DFT results

Calculations on Na₃LiGa₄Se₆ [C2/m] with r2SCAN+rVV10 yield a volume of 23.2 Å³/atom.
Measurements on GdZn (Pm-3m) find a volume of 23.68 Å³/atom (diffraction). With DFT (r2SCAN), we obtain for CsCl-type GdZn a volume of 23.0 Å³/atom.
With DFT (r2SCAN), we obtain for BiMgS₂Br [C2/m] a volume of 24.1 Å³/atom.
Calculations on Sc₃In₂Se₆ [C2/m] with r2SCAN+rVV10 yield a volume of 25.2 Å³/atom.